First-principles data

Compound; Symmetry; Case; experiment; Method; Calculated smallest valence-to-conduction band gap at the same k-point [eV]
triclinic C4Cl4S3; P-1; -; -; HSE06+D3(BJ); 3.167
Ba2BiTaO6; C2/m; -1.5% biaxial strain in the (010) plane; Ba2BiTaO6 (R-3): band gap = 3.2 eV (film, 40 nm, optical absorption); GLLB-SC; 4.344
monoclinic In2GaTeSe2; Cm; -; -; r2SCAN+D3(BJ); 0.765
tetragonal Zn3P2; -; -; band gap = 1.5 eV (tetragonal, direct); r2SCAN meta-GGA; 0.696
orthorhombic CaGe2Te3; Immm; -; -; GLLB-SC; 1.461
Ca2CdTe3; Immm; on the lattice of Ca2MgTe3; -; RS-DDH; 1.984
triclinic ZnHg4S4Se; P1; -; -; HSE06 hybrid DFT; 0.722
monoclinic GaAl6NAs6; Cm; +2.4% uniaxial strain along [100]; -; B1WC; 1.064